DFT results

Compound	Space group	System	experiment	Method	Remark	Volume [A^3/atom]
LaZn<sub>4</sub>	I4/mmm, No. 139	-	LaZn4 (Cmcm): volume = 20.01 Å³/atom (296 K, diffraction)	MS1	-	18.7
L21 CuRh<sub>2</sub>Sn	-	-	volume = 14.51 Å³/atom (diffraction)	TM	-	14.5
Mg<sub>3</sub>MoRh<sub>6</sub>W<sub>2</sub>	Cmmm, No. 65	-	-	SevenNet-l3i5 (machine-learned potential)	doubtful: it relaxed to a cell whose proportions differ from the given one's by over 8%	15.4
GeLi<sub>2</sub>STe<sub>2</sub>	P3m1, No. 156	-	-	r2SCAN+SOC	-	22.0
HfIr<sub>2</sub>Sc<sub>2</sub>	P-3m1, No. 164	uniaxial strain ε = +1.5% along [11-20]	-	vdW-DF3-opt2	-	19.6
CoW	P4/mmm, No. 123	-	-	r2SCAN+rVV10	-	12.7
zirconium trisulfide	P2<sub>1</sub>/m, No. 11	uniaxial strain ε = +1.5% along [100]	-	r2SCAN+D3(BJ)	-	21.0
Na2Li2Ca4SbAsP2	Pm	-	-	hybrid DFT (HSE06)	-	26.5